First-principles data

Compound & Symmetry & System & Functional & Remark & Calculated band gap [eV] & expt. \\
\hline
Sr$_2$GeN$_2$ & #64 & - & hybrid DFT (HSE06) & - & 0.0 & - \\
Y$_2$CF$_2$ & #164 & - & r²SCAN+D3(BJ) & - & 1.4 & - \\
mercury dibromide & #164 & nanosheet, 3-layer slab & LDA (VWN) & - & 1.6 & bulk HgBr2 (Cmc21): band gap 3.6 eV (diffuse reflectance) \\
Ta-Nb compound TaNb$_2$ & #139 & (001) surface, 9.8 Å thick & HISS+SOC & - & 0.0 & - \\
titanium iron nitride (Ti$_3$FeN) & #63 & (110) surface, 8.6 Å thick & hybrid DFT (HSE06) & - & 0.0 & - \\
KRbCdSiS$_4$ & #23 & - & CAM-B3LYP & - & 6.9 & - \\
MgRhSb & F-43m & (110) surface, 6.6 Å film & HISS & - & 0.0 & - \\
rubidium holmium sulfide (RbHoS$_2$) & #166 & - & DFT (PBEsol) & not the ground state & 0.3 & - \\
ordered Cd$_{0.25}$Hg$_{0.75}$Se & #121 & - & hybrid DFT (HSE06) & - & 0.2 & - \\
Pt2Ag3 & P42/m & (110) surface, 8.9 Å film & r²SCAN+SOC & - & 0.0 & - \\
Fe2NiPt & P4/mmm & - & DFT (r2SCAN) & - & 0.0 & - \\
Rb$_2$InBiBr$_5$Cl & #1 & - & hybrid DFT (HSE06) & - & 2.4 & - \\
hafnium vanadium phosphide (HfV$_2$P) & #63 & (110) surface, 12.6 Å thick & hybrid DFT (HSE06) & - & 0.0 & - \\
Ca-Pt-Au compound Ca$_3$Pt$_2$Au & #65 & - & optPBE-vdW & - & 0.0 & - \\
MgZn$_3$SSe$_3$(11$\bar{2}$0) surface & #156 & 4.0 Å thick & hybrid DFT (HSE06) & - & 3.9 & - \\
V-Cr-Mn compound V$_4$CrMn$_3$ & #123 & - & hybrid DFT (HSE06) & - & 0.0 & - \\
ordered Hf$_{0.5}$Zr$_{0.5}$S$_3$ & - & nanosheet & hybrid DFT (HSE06) & - & 1.9 & - \\
silver zinc bromide (Ag$_2$ZnBr$_4$) & #111 & - & BLYP+U & - & 2.0 & - \\
calcium phosphide (CaP$_4$) & #14 & (010) surface, 5.2 Å thick & HISS & - & 1.2 & - \\
Ta-V-Pt compound TaVPt$_2$ & #12 & - & HSEsol & - & 0.0 & - \\
vanadium telluride (V$_3$Te$_2$) & #139 & - & rVV10 & - & 0.0 & - \\
Fe2Si & P-62m & - & hybrid DFT (HSE06) & - & 0.0 & - \\
HgPtCl6 & C2/m & sheet, 3 layers & DFT (r2SCAN) & - & 1.5 & - \\
CsReCl6 & R-3 & (11-20) surface, 14.0 Å film & DFT (PBEsol) & - & 0.0 & - \\
MgHgS2 & Pmc21 & (010) surface, 14.0 Å film & HSEsol & - & 2.3 & - \\
Ti-Rh-Ga compound TiRh$_5$Ga$_4$ & #123 & - & OFR2 & - & 0.0 & - \\
lanthanum zirconium palladium antimonide (LaZrPd$_2$Sb$_2$) & #164 & - & HSE12 & - & 0.0 & - \\
Ba-Ca-Ir-Ga compound BaCaIrGa & #160 & - & hybrid DFT (HSE06) & - & 0.0 & - \\
α-sodium aluminium hydride & - & - & DFT (r2SCAN) & - & 5.2 & - \\
CsCuCdSeS & #12 & - & DFT-LDA & - & 1.8 & - \\
MgSc2Ni & P4/mmm & - & DFT (PBEsol) & - & 0.0 & - \\
Ru-Rh-Co compound RuRh$_3$Co$_2$ & #156 & (11$\bar{2}$0) surface, 7.9 Å thick & DFT (r2SCAN) & - & 0.0 & - \\